Simulation summary

B2 ScCd (#221) was studied in PET-OMat-S (machine-learned potential), where its volume per atom equals 22 Å³ per atom.

MgCd₃S₂Se₂ (#8) ((001)-plane biaxial strain: -2%) was studied in PW91, where its volume per atom equals 27 Å³ per atom.

PbZnSSe (#160) was studied in r2SCAN+SOC, where its volume per atom equals 28 Å³ per atom.

Within PET-OMat-S (machine-learned potential), Ga₃ScAl₂N₆ (#157) ((0001)-plane biaxial strain: +0.5%) is found to have a volume per atom of 12 Å³ per atom.

Within PET-OMAD-S+D3(BJ) (machine-learned potential), Pb₂ZrTiO₆ (#99) (+1.5% [100] uniaxial strain) is found to have a volume per atom of 13 Å³ per atom.

wurtzite BeTe was studied in LDA, where its volume per atom equals 21 Å³ per atom.

Ni2In-type Co₂Ge was studied in GGA-PBEsol, where its volume per atom equals 11 Å³ per atom.

Within r²SCAN, beta-CoGa ((001)-plane biaxial strain: -4.5%) is found to have a volume per atom of 11 Å³ per atom. In experiments on unstrained CoGa (Pm-3m), the volume is 11.92 Å³/atom (diffraction).

Within PET-OMat-S (machine-learned potential), Zn3STe2 (Cm) is found to have a volume per atom of 26 Å³ per atom.

Within PBE+D3(BJ), W₂MoS₅Se (#8) (+1% [010] uniaxial strain) is found to have a volume per atom of 18 Å³ per atom.

Within Stillinger-Weber (force field), ZnHgSSe (#156) (at a pressure of 1 GPa) is found to have a volume per atom of 24 Å³ per atom.

Within GGA-PBE, HgCd3S3Se (P3m1) is found to have a volume per atom of 27 Å³ per atom.